## CsBH2F2 in P1
HSE06 results
theoretical band gap: 6.8 eV

## C28H30O2S2 in P-1
rVV10 results
remark: without LO-TO splitting
top optical phonon: 3110 cm-1

## AsPtTb in F$\bar{4}$3m
mBEEF results
net moment: 2.0 μB/atom

## Br$_6$SnTl$_2$ in Fm$\bar{3}$m, constrained to the Tl$_2$SnCl$_6$ lattice
PBEsol results
remark: doubtful
hole mass (harmonic mean over directions): 0.855 m_e

## lithium nickelate in C2/c
AM05 results
remark: doubtful: it includes the strain energy of another functional's geometry
energy of formation: -1.3 eV/atom
lab value: LiNiO2 (R-3m): formation enthalpy -593.2 kJ/mol (powder, 298 K, high-temperature oxide melt drop solution calorimetry)

## Al$_3$As$_2$B$_3$P$_4$ in P3m1
r2SCAN results
volume: 17 Å³/atom

## CN$_2$Nb$_3$ in Immm, strained +4.5% in shear between [010] and [001]
r2SCAN+rVV10 results
density of states within about 0.2 eV of the Fermi level: 0.368 states/eV per atom

## HfZr3O8 in P1, +1.5% biaxial strain in the (001) plane
r2SCAN results
lattice constant a: 5.135 Å
lattice constant b: 5.161 Å
lattice constant c: 5.218 Å
density: 6.967 g/cm³
mean distance to the nearest neighbour: 2.082 Å
shortest distance from O to its first shell of neighbours: 2.044 Å

## GaMgZn in I4mm
r2SCAN results
energy of formation: 0.0 eV/atom

## diantimony trioxide in R$\bar{3}$c
HSE06+BSE results
median energy of the optical transitions: 5.639 eV

## Heusler FeCo2Ge in Fm-3m, -2% biaxial strain in the (110) plane
r2SCAN results
volume: 11 Å³/atom

## GeN$_2$Ti$_3$ in P6$_3$/mmc, (11$\bar{2}$0) biaxial strain, ε = -2.25%
MS0 results
density of states within about 0.4 eV of the Fermi level: 0.427 states/eV per atom